ordered CdS0.6Se0.4 [R3m], at 4 GPa by Stillinger-Weber (force field) → volume 24.4 Å³/atom
HfW [Pm-3m], biaxially strained by +0.8% in the (110) plane by PET-OMAD-S (machine-learned potential) → energy relative to the unstrained cell 1.147 meV/atom, mean in-plane stress, positive in tension 1.288 GPa
IrPtCu6 [P-6m2] by LAK (remark: doubtful: it includes the strain energy of another functional's geometry) → formation energy -0.02 eV/atom
ZrTi2Zn2Sn2 [Fmmm], -1% biaxial strain in the (010) plane by DFT (LDA) → energy relative to the unstrained cell 3.118 meV/atom, mean in-plane stress, positive in tension -2.939 GPa
Cr4MnFeB4 [P4/m] by DFT-PBEsol → density of states within about 0.2 eV of the Fermi level 0.773 states/eV per atom, spin polarisation near the Fermi level 1.64 %, largest spin moment on one atom 1.463 μB
Hf2ZrS2Se4, sheet, +2.25% uniaxial strain in its plane, at right angles to a shortest lattice vector by DFT-r2SCAN → theoretical smallest direct gap 1.646 eV
CoI2 [P-3m1] by LDA (VWN) → density of states within about 0.2 eV of the Fermi level 0.885 states/eV per atom, mean Fermi velocity 2.367 10⁵ m/s, spin polarisation near the Fermi level 86.85 %, largest spin moment on one atom 0.869 μB
Mg3Sb2 [P-3m1], biaxially strained by -0.75% in the (0001) plane by MACE-MPA-0+D3(BJ) (machine-learned potential) (remark: without LO-TO splitting) → highest zone-center phonon frequency 254 cm-1
galena (PbS), ε_[001] = +2.4%, uniaxial by DFT-r2SCAN → volume 26.9 Å³/atom; vs expt.: unstrained PbS (Fm-3m): volume = 25.98 Å³/atom (200 K, diffraction)
ScAlSi2O7 [C2] by DFT-PBE → mean electron effective mass 1.96 m_e
Ge11Si [Cm] by PET-OMat-S (machine-learned potential) → formation energy 0.01 eV/atom
MoTe2, 2D sheet, +4.8% uniaxial strain along the shortest lattice vector, other dimensions fixed by DFT-PBEsol → energy relative to the unstrained cell 19.43 meV/atom, uniaxial stress, positive in tension 3.564 N/m